compound & space group & case & theory & remark & result & measured \\
\hline
GaAs with dopant densities of 10^15.5 cm⁻³ for Be and 10^18.2 cm⁻³ for N after growth at 600 °C with anion share 0.5 & - & - & r2SCAN & in holes, at the solubility limit & log10 doping limit (cm⁻³) 12.18 & - \\
Na$_{2}$SiTeO$_{6}$ & No. 2 & - & DFT (r2SCAN) & - & E$_{ST}$(h⁺) 1.51 eV; separation between the STH level and the top of the valence band 3.23 eV & - \\
Pt4Al4H & R3 & no spin & DFT (r2SCAN) & - & density ρ 12.28 g/cm3; atomisation energy per atom 5.23 eV/atom; density of states at the Fermi level 0.245 per eV per atom & - \\
ZnTe with 10% CdTe, doped with 10^18.2 cm⁻³ As, grown at 800 °C with anion share 0.4 & - & - & HSE (33% exact exchange) defect energies in mass action & - & common logarithm of the number of holes per cubic centimeter 18.01; log10(compensating charge concentration [cm^-3]) 14.02; supersaturation of the dopant -0.378 eV & - \\
LuRu & No. 221 & - & DFT (PBE) & - & V/N 18.6 Å^3/atom & volume 18.45 Å³/atom (diffraction) \\
LaZrGe & No. 139 & - & r2SCAN+rVV10 & - & formation energy per atom -0.76 eV/atom & - \\
Y$_{2}$ThCu$_{4}$ & No. 2 & - & DFT (r2SCAN) & - & formation energy per atom -0.14 eV/atom & - \\
TlInCl6 & C2 & (001) surface & r2SCAN+rVV10 & - & surface energy γ 0.09 J/m^2 & - \\
NP-LaPdSn & - & - & r2SCAN+rVV10 & - & magnetization M 0.00 Bohr magnetons per atom & - \\
Rh$_{6}$SiAsP & No. 107 & - & DFT (PBEsol) & - & density ρ 9.65 g/cm3; density of states at the Fermi level 0.42 per eV per atom & - \\
TbNiBN & No. 129 & - & DFT (r2SCAN) & - & V/N 11.4 Å^3/atom & - \\
Y$_{3}$AsS$_{3}$ & No. 161 & - & DFT (r2SCAN) & - & magnetization M 0.00 Bohr magnetons per atom & - \\